DFT results

monoclinic Fe$_{5}$B$_{2}$ (space group C2/c) by SevenNet-l3i5 (machine-learned potential) => shear modulus (VRH average) 82.51 GPa, polycrystalline Young's modulus (Hill) 216.0 GPa, ν (Hill average) 0.309, isotropic aggregate V$_{P}$ 6.344 km/s, transverse elastic wave velocity in the polycrystal 3.334 km/s, elastic-constant Debye temperature T$_{D}$ 522.0 K
rhombohedral ordered PtS$_{0.5}$Se$_{0.5}$Te (space group R3m) by r2SCAN+rVV10 => mass per unit volume 9.216 g/cc, average distance from each atom to its closest neighbor 2.615 Å, lattice constant a 3.792 Å, length of lattice vector c 32.83 Å, mean first-shell distance at the Pt site 2.618 Å
cubic GaWI$_{6}$ (space group F$\bar{4}$3m) by PET-MAD-S 1.6 (machine-learned potential) => ΔH$_{f}$ -0.23 eV/atom
triclinic Hg$_{2}$PbZn$_{3}$S$_{6}$ (space group P1) by MACE-MPA-0 (machine-learned potential) => ΔH$_{f}$ -0.47 eV/atom
orthorhombic Cr$_{2}$VTiN$_{4}$ (space group Pmm2) by PBEsol (remark: doubtful) => longest center-to-vertex distance in the Cr coordination polyhedron 2.062 Å
B2 AlCo (space group Pm$\bar{3}$m) by PBEsol => ΔH$_{f}$ -0.63 eV/atom; vs expt.: formation enthalpy -26.4 kcal/mol (CsCl type)
tetragonal NiCuIr$_{4}$W$_{2}$ (space group P4/nmm), (001) biaxial strain, ε$_{∥}$ = +3%, ε$_{⊥}$ = 0 by PBEsol => calculated band gap E$_{g}$ 0.00 eV
rhombohedral AlScO$_{3}$ (space group R$\bar{3}$c) by HSE06 => volume 9.4 Å3/atom; vs expt.: AlScO3 (Pnma): volume 9.30 Å³/atom (283 K, diffraction)
TaNb2W4Mo (space group R-3m) by PBEsol (remark: without LO-TO splitting) => highest-frequency Γ mode without LO–TO splitting 249 cm-1
tetragonal AlFe$_{4}$Hf$_{5}$ (space group P4/mmm) by LDA => elastic-constant Debye temperature T$_{D}$ 296.3 K
CrN (space group I4/mmm), -3% uniaxial strain along [100] by PBEsol+SOC => calculated band gap E$_{g}$ 0.00 eV
cubic ZnKRbTe (space group F$\bar{4}$3m) by r2SCAN => ΔH$_{f}$ -0.63 eV/atom